First-principles data

CuPtB (R3m, No. 160) / r²SCAN+rVV10 / volume: 12 Å³/atom
Zr3Lu2O9 (P1, No. 1) / DFT (r2SCAN) / electronic permittivity: 4.55 / lowest optical vibration at Γ: 58 cm⁻¹ / highest vibration at Γ, with the longitudinal shift: 765 cm⁻¹ / mean frequency of the polar vibrations: 136 cm⁻¹
Ag3Pt2La (P6/mmm, No. 191), element: La / PET-MAD, harmonic (on a structure that the potential relaxed and DFT didn't) / lowest optical phonon at Γ (negative if imaginary) by a learned potential: 38 cm⁻¹ / highest phonon at Γ without the LO shift by a learned potential: 240 cm⁻¹ / lowest phonon among the waves that double the cell (negative if imaginary) by a learned potential: -8 cm⁻¹ / most imaginary phonon (negative, or 0 if there is none) by a learned potential: -8 cm⁻¹ / top of the phonon spectrum by a learned potential: 246 cm⁻¹
Be2BP5O16 (P2, No. 3) / r²SCAN+rVV10 / energy of formation: -2.5 eV/atom
Cr6InTl3Rb2O24 (C2/m, No. 12) / r²SCAN+rVV10 / volume: 16 Å³/atom
ordered W0.5Mo0.5Te2 (P-6m2, No. 187), start: r²SCAN / G0W0@r²SCAN / least direct gap by G0W0 from r2SCAN: 1.30 eV / excess of the least direct gap over the band gap by G0W0 from r2SCAN: 0.18 eV
ZrO2SCl4 (P-1) / hybrid DFT (HSE06) / theoretical least direct gap: 3.49 eV
Ba3Ti3O12B2 (P31m, No. 157) / r²SCAN, of the electrons alone, at long wavelengths / refractive index: 2.077 / birefringence: 0.055
Zr2PN (P63/mmc, No. 194) / r²SCAN+rVV10 / energy of formation: -1.7 eV/atom
orthorhombic MgSiN2 (Pna21) / r²SCAN+rVV10 / bulk modulus: 188 GPa; vs experiment: bulk modulus 184 GPa (powder)
Sr3CrN3 (P63/m) / DFT (r2SCAN) / width of the hyperbolic range of photon energy: 0.23 eV / chroma C*: 7 / lightness L*: 59 / redness a*: -5 / yellowness b*: 5 / share of sunlight that a flat surface absorbs: 76 %
InPtNiSb (P3m1, No. 156) / DFT (r2SCAN) / phonon-limited resistivity at 300 K: 8 μΩ cm
InO2H (Pmn21, No. 31) / DFT (r2SCAN) / electronic permittivity by r2SCAN: 3.85
Ru2KP2 (I4/mmm, No. 139) / DFT (r2SCAN) / volume: 20 Å³/atom
BaTeCl6 (R-3, No. 148) / r²SCAN+rVV10 / density: 3.25 g/cm³ / energy above competing phases: 74 meV/atom / cohesive energy: 3.14 eV/atom
SrRa2F6 (Immm, No. 71) / hybrid DFT (HSE06) / net moment: 0.0 μB/atom
Li4CN2F2 (R-3m, No. 166) / hybrid DFT (HSE06) / electronic permittivity: 2.22 / lowest optical vibration at Γ: 118 cm⁻¹ / highest vibration at Γ, with the longitudinal shift: 2259 cm⁻¹
PbSrI4 (P2/c, No. 13) / r²SCAN, of the electrons alone / birefringence: 0.103 / refractive index: 2.180
AgTe (P21/c, No. 14) / r²SCAN, of the electrons alone, at long wavelengths / birefringence: 0.721 / refractive index: 3.840
Pb8PtCs6 (R-3, No. 148) / r²SCAN+rVV10, from the Fermi surface / mean plasma frequency: 1.68 eV
LaBi2Te3I3 (P31m) / HSE06+D3 / theoretical least direct gap: 2.46 eV / density: 6.50 g/cm³ / energy above competing phases: 119 meV/atom
BeP2 (I41/amd, No. 141) / DFT (r2SCAN) / volume: 16 Å³/atom
SrPO3F (P21/c, No. 14), gap: G0W0 / the Bethe-Salpeter equation (on r²SCAN's bands, from G0W0's gap) / theoretical photon energy of the first bright exciton (counted from G0W0's gap): 8.36 eV
SnBi2Se4 (R-3m, No. 166) / derived from perturbation theory for the dielectric response (r²SCAN) / largest principal refractive index: 4.62 / mean Born charge of Bi: 5.65 e
BeLa2BaO5 (I4/mcm, No. 140) / DFT (r2SCAN) (remark: without LO-TO splitting) / top optical phonon: 636 cm-1
Mo2RbSbO8 (C2/c, No. 15) / r²SCAN+rVV10 / theoretical least direct gap: 1.75 eV
RuSrP (P4/nmm, No. 129) / DFT (r2SCAN) / plasma energy in r2SCAN: 2.73 eV / resistivity at 300 K of a square wire 8 nm wide in r2SCAN: 50.4 μΩ cm / phonon-limited resistivity at 77 K by Ziman's formula in r2SCAN: 4.90 μΩ cm / rise of the phonon-limited resistivity with temperature at 300 K in r2SCAN: 0.38 % per K / Drude lifetime of the electrons at 300 K in r2SCAN: 19.5 fs / ratio of the highest to the lowest resistivity by direction in r2SCAN: 2.2
MgLiN (P4/nmm, No. 129) / DFT (r2SCAN) (remark: without LO-TO splitting) / top optical phonon: 610 cm-1
LuOI (P4/ncc, No. 130) / r²SCAN+rVV10 / theoretical least direct gap: 3.73 eV
chalcopyrite AgGaSe2 (I-42d), temperature: 300 / Boltzmann equation in PET-MAD, on a structure that the potential relaxed and DFT didn't / share of the lattice thermal conductivity that is tunnelling between modes at 300 K by the Boltzmann equation in a learned potential: 13 % / share of the heat-carrying phonons' scattering that is by four-phonon collisions at 300 K by the Boltzmann equation in a learned potential: 26 % / free path beyond which half of the heat is carried at 300 K by the Boltzmann equation in a learned potential: 12.9 nm
TiCuCsSe3 (Cmc21, No. 36), gap: own, wavelength: 589, thickness: 500 / r²SCAN+rVV10 with independent particles and r²SCAN+rVV10's gap, where absorption reaches 1 per μm (remark: by direct transitions alone, 0.10 eV above the indirect gap) / photon energy at which absorption reaches 1 per μm: 0.63 eV
BeP2O4F4 (C2, No. 5) / DFT (r2SCAN) / energy of formation: -2.8 eV/atom